DFT results

compound  symmetry  system  method  result  measured
Ga₂AlAsS₃  Cm  -  DFT-LDA  ΔEf -0.76 eV/atom  -
Mg2SiO4  I-42d  -  r2SCAN meta-GGA  unit cell dimension a 6.934 angstrom; c 6.444 angstrom; density ρ 3.017 g/cm³; mean nearest-neighbor separation 1.732 angstrom; average nearest-neighbor distance around Si (CN = 4) 1.635 angstrom  Mg2SiO4 (forsterite, Pnma): density = 3.22 g/cm³ (specific gravity)
V₄AuSiC₂  P-6m2  -  r2SCAN+SOC  ΔEf -0.54 eV/atom  -
BaLaTe2  P4/mmm  -  WC  near-Fermi-level density of states (DOS, window half-width ≈ 0.2 eV) 0.507 states/eV per atom; mean Fermi velocity ⟨vF⟩ 5.350 10⁵ m/s  -
Zn₂SSe  P3m1  uniaxially strained by +1.5% along [0001]  MACE-MPA-0 (machine-learned potential)  energy relative to the unstrained structure 1.650 meV/atom; axial stress under uniaxial loading (tensile positive) 1.597 GPa  -
Y₆AlGaN₂  Fm-3m  -  DFT (PBEsol)  longitudinal acoustic velocity (polycrystalline average) 6.033 km s⁻¹; polycrystalline transverse sound velocity 3.685 km s⁻¹; Debye temperature from elastic wave velocities 439.9 K  -
CoSn₂  I4/mcm  uniaxially strained by +3% along [110]  r2SCAN meta-GGA  theoretical band-gap energy 0.00 eV  -
ZrTiS₄  Imma  -  r2SCAN meta-GGA  volume per atom 21.8 Å³ per atom  -
CsBrF₂  P6₃/mmc  -  r2SCAN meta-GGA  static relative permittivity 5.3  -
Tl2NbIO6  R3m  -  DFT (PBEsol)  volume per atom 15.3 Å³ per atom  -
BiYO₃  R-3  -  DD-r2SCANH  theoretical Eg (direct) 4.462 eV  BiYO3 (defective fluorite-type cubic, Fm-3m): smallest direct gap = 3.6 eV (film, spectroscopic ellipsometry and optical transmission)
CrAu3  Pm-3m  on the lattice of CrIr3  r2SCAN meta-GGA  mean nearest-neighbor separation 2.691 angstrom; mean bond length between the Au site and its 12 nearest neighbours 2.691 angstrom  -